When LaB4 (P4/mbm) is measured, the volume is 11.21 Å³/atom (diffraction). Calculations on LaB<sub>4</sub> (P4/mbm) with r²SCAN yield a volume of 11.3 Å³ per atom.
Measurements on CdGa2S4 (I-4) find a volume of 22.37 Å³/atom (diffraction). With vdW-DF2, we obtain for defect chalcopyrite CdGa2S4 (I-4) a volume of 24.9 Å³ per atom.
Experiment gives ZrRu (Pm-3m) a volume of 17.21 Å³/atom (diffraction). With MS2, we obtain for B2 ZrRu (Pm-3m) a volume of 17.2 Å³ per atom.
Experimentally, MgAg (Pm-3m) has a volume of 16.85 Å³/atom (diffraction). With optB86b-vdW, we obtain for B2 MgAg a volume of 18.0 Å³ per atom.
As measured, ZnCr2S4 (Fd-3m) has a volume of 17.78 Å³/atom (diffraction). Calculations on spinel ZnCr<sub>2</sub>S<sub>4</sub> with vdW-DF-cx yield a volume of 17.3 Å³ per atom.
With revTPSS, we obtain for 1T-VSe2 (P-3m1) a volume of 20.1 Å³ per atom.
Measurements on Ti3Au (Pm-3n) find a volume of 16.54 Å³/atom (diffraction). With r²SCAN, we obtain for β-Ti<sub>3</sub>Au a volume of 16.4 Å³ per atom.
Measurements on LaAlO3 (R-3c) find a volume of 11.05 Å³/atom (diffraction). With SCAN, we obtain for rhombohedral LaAlO<sub>3</sub> (R-3c) a volume of 10.9 Å³ per atom.
Calculations on spinel ZnGa<sub>2</sub>O<sub>4</sub> with HSE yield a volume of 10.4 Å³ per atom.
Measurements on BaIrO3 (Pm-3m) find a volume of 13.79 Å³/atom (diffraction). With optB86b-vdW, we obtain for cubic perovskite BaIrO<sub>3</sub> a volume of 13.1 Å³ per atom.
Calculations on Rh<sub>2</sub>TiSn (I4/mmm) with rev-vdW-DF2 yield a volume of 15.6 Å³ per atom.
Calculations on K<sub>2</sub>Mg(CO<sub>3</sub>)<sub>2</sub> (R-3m) with PBE0 yield a volume of 12.3 Å³ per atom.
As measured, RuP2 (Pnnm) has a volume of 14.42 Å³/atom (diffraction). Calculations on marcasite-type RuP<sub>2</sub> with HSE06+D3 yield a volume of 13.8 Å³ per atom.
Experiment gives Sm2O3 (C2/m) a volume of 14.97 Å³/atom (diffraction). With LDA, we obtain for monoclinic Sm<sub>2</sub>O<sub>3</sub> a volume of 14.3 Å³ per atom.
Experimentally, Cu2ZnSnS4 (I-4) has a volume of 20.02 Å³/atom (293 K, diffraction). Calculations on Cu2ZnSnS4 (I-4) with GGA-PBEsol yield a volume of 19.4 Å³ per atom.
As measured, FeSi2 (Cmce) has a volume of 12.54 Å³/atom (diffraction). With optB88-vdW, we obtain for FeSi<sub>2</sub> (Cmce) a volume of 12.6 Å³ per atom.
With HSE06+D3, we obtain for skutterudite LaOs<sub>4</sub>Sb<sub>12</sub> a volume of 22.8 Å³ per atom.
Experimentally, CuFeS2 (I-42d) has a volume of 18.22 Å³/atom (diffraction). Calculations on chalcopyrite CuFeS<sub>2</sub> with LAK yield a volume of 19.2 Å³ per atom.
With PBE0, we obtain for Ni<sub>2</sub>MnGa (Fm-3m) a volume of 12.6 Å³ per atom.
As measured, PdGa (P213) has a volume of 14.68 Å³/atom (295 K, diffraction). With vdW-DF2, we obtain for FeSi-type PdGa a volume of 17.5 Å³ per atom.
With HSE06+D3, we obtain for EuCdGeS<sub>4</sub> (Ama2) a volume of 23.1 Å³ per atom.
Measurements on Ni2HfSn (Fm-3m) find a volume of 15.19 Å³/atom (diffraction). Calculations on Heusler Ni<sub>2</sub>HfSn with HSE yield a volume of 15.1 Å³ per atom.
In experiments on AgGaS2 (I-42d), the volume is 21.15 Å³/atom (diffraction). Calculations on chalcopyrite AgGaS<sub>2</sub> with vdW-DF2 yield a volume of 24.1 Å³ per atom.
With optB86b-vdW, we obtain for half-Heusler LiCdP (F-43m) a volume of 18.8 Å³ per atom.
Calculations on Na<sub>3</sub>Sn<sub>2</sub>ClF<sub>6</sub> (R-3c) with r²SCAN+D3 yield a volume of 16.4 Å³ per atom.
Measurements on K2Au2SnS4 (P-1) find a volume of 26.85 Å³/atom (diffraction). Calculations on K<sub>2</sub>Au<sub>2</sub>SnS<sub>4</sub> (P-1) with rVV10 yield a volume of 27.1 Å³ per atom.
When Fe2Mo3O8 (P63mc) is measured, the volume is 11.20 Å³/atom (diffraction). Calculations on Fe2Mo3O8 (P63mc) with MS2 yield a volume of 11.1 Å³ per atom.
Experiment gives TiNi3 (P63/mmc) a volume of 11.67 Å³/atom (diffraction). With MACE-MPA-0 (a learned potential that was trained on PBE), at its own relaxed structure and not DFT's, we obtain for D024 TiNi<sub>3</sub> a volume of 11.8 Å³ per atom.
Measurements on PtPb (P63/mmc) find a volume of 21.49 Å³/atom (diffraction). Calculations on PtPb (P63/mmc) with r²SCANh yield a volume of 22.1 Å³ per atom.
As measured, BaMnF4 (Cmc21) has a volume of 16.13 Å³/atom (296 K, diffraction). With AM05, we obtain for BaMnF<sub>4</sub> (Cmc2<sub>1</sub>) a volume of 16.0 Å³ per atom.
Experimentally, EuTe (Fm-3m) has a volume of 35.68 Å³/atom (diffraction). With optB86b-vdW, we obtain for rocksalt EuTe a volume of 33.6 Å³ per atom.
Calculations on Zr<sub>5</sub>Sn<sub>3</sub> (P6<sub>3</sub>/mcm) with PET-OMATPES (a learned potential that was trained on r²SCAN), at its own relaxed structure and not DFT's yield a volume of 22.8 Å³ per atom.